Computed values

At the HISS level, tetragonal Ti-W compound Ti2W (space group I4/mmm) (+3% (001) biaxial strain) shows an average volume per atom of 16.8 Å3/atom.

At the LDA level, rhombohedral Ca4N2ClI (space group R-3m) shows an average volume per atom of 19.7 Å3/atom.

According to PBEsol, ZrSb2 (space group I4/mcm) has an average volume per atom of 23.5 Å3/atom. Measurements on ZrSb2 (Pnnm) find a volume of 24.13 Å³/atom (diffraction).

At the HSE06 level, Rb2ZrCl2I4 (space group C2/m) (+1.5% biaxial strain in the (001) plane) shows an average volume per atom of 41.6 Å3/atom.

According to PBEsol, α-SnS (space group Pnma) (at 2 GPa) has an average volume per atom of 22.4 Å3/atom. In the lab, SnS (Pnma) at ambient pressure shows a volume of 24.31 Å³/atom (diffraction).

At the optPBE-vdW level, tetragonal Na4OBr2 (space group I4/mmm) shows an average volume per atom of 22.0 Å3/atom. Experimentally, Na4OBr2 (I4/mmm) has a volume of 21.77 Å³/atom (diffraction).

According to r2SCAN+rVV10, trigonal Pb3Zn3Se5Te (space group P3m1) has an average volume per atom of 30.3 Å3/atom.

At the r2SCAN+rVV10 level, trigonal ordered TiS0.25Te1.75 (space group P3m1) shows an average volume per atom of 26.8 Å3/atom.